[vdW-DF2] Mg4ZnCdSe6 (C2/m): average volume per atom = 24 Å^3/atom
[r2SCAN+SOC] V1 W1 (Pm-3m), 1 + 1 superlattice: average volume per atom = 14 Å^3/atom
[HSE06] Cd2 O3 Zn1 (Cc): average volume per atom = 15 Å^3/atom
[HSE06] K1 La1 Rb1 Te4 Y1 (P2/m): average volume per atom = 39 Å^3/atom
[vdW-DF3-opt2] C1 Ge1 Sn1 (P3m1): average volume per atom = 19 Å^3/atom
[PBEsol] Na2 Rb1 Sc3 Se6 (Cm): average volume per atom = 24 Å^3/atom
[PET-OMat-S (machine-learned potential)] C4 Ca3 Fe4 La1 (I4mm): average volume per atom = 17 Å^3/atom
[MACE-MPA-0 (machine-learned potential)] Br1 O4 Sb3 (P4/mmm): average volume per atom = 17 Å^3/atom
[PBEsol] Ag1 Al1 Te2 (R-3m): average volume per atom = 24 Å^3/atom [measured: Ag1 Al1 Te2 (I-42d): volume = 29.31 Å³/atom (diffraction)]
[LDA] Br2 Cl2 Cs2 Pb1 (I4/mmm): average volume per atom = 37 Å^3/atom
[HSE06] As1 Br6 Cs2 Na1 (Fm-3m): average volume per atom = 35 Å^3/atom
[r2SCAN+D3(BJ)] ZnAl2SnO6 (P-3m1), +0.8% biaxial strain in the (0001) plane: average volume per atom = 11 Å^3/atom
[HSE06] Pt1 Ru1 Sc2 (P4/mmm), +2% biaxial strain in the (100) plane: average volume per atom = 17 Å^3/atom
[HSE12] ordered In0.75Ga0.25Sb0.25As0.75 (Amm2): average volume per atom = 28 Å^3/atom
[HISS] Cd1 In1 K1 Mg1 S2 Se2 (C2): average volume per atom = 28 Å^3/atom
[LDA] CaPt2Ge2 (I4/mmm): average volume per atom = 18 Å^3/atom